Task: estimate the DFT (r2SCAN) result for Sc₂FeSnSi in C2/m.
Answer: ΔH_f -0.6 eV per atom

Task: estimate the DFT (r2SCAN) result for Ba₂MgPt₄Sb₃ in P4̄m2.
Answer: ΔH_f -0.9 eV per atom

Task: estimate the DFT (r2SCAN) result for BaGaN in C2/m.
Answer: ΔH_f -0.6 eV per atom

Task: estimate the DFT (r2SCAN) result for Sr₂BN₂I in P2₁/m.
Answer: ΔH_f -1.5 eV per atom

Q: What does r2SCAN+rVV10 give for Rb₅AuO₂S in P4/mmm?
A: The ΔH_f is -1.2 eV per atom.

Experiment gives Ni2TiGa (Fm-3m) a formation enthalpy of -170 kJ/mol, or -0.441 eV per atom (give or take 0.023, by high-temperature direct reaction calorimetry).
Q: What does DFT (r2SCAN) give for L21 Ni₂TiGa?
A: The ΔH_f is -0.6 eV per atom.

Task: estimate the r2SCAN+rVV10 result for Na₂AgYCl₆ in R3.
Answer: ΔH_f -2.1 eV per atom

Q: What does DFT (r2SCAN) give for Sc6Ag5Bi in Immm?
A: The ΔH_f is -0.3 eV per atom.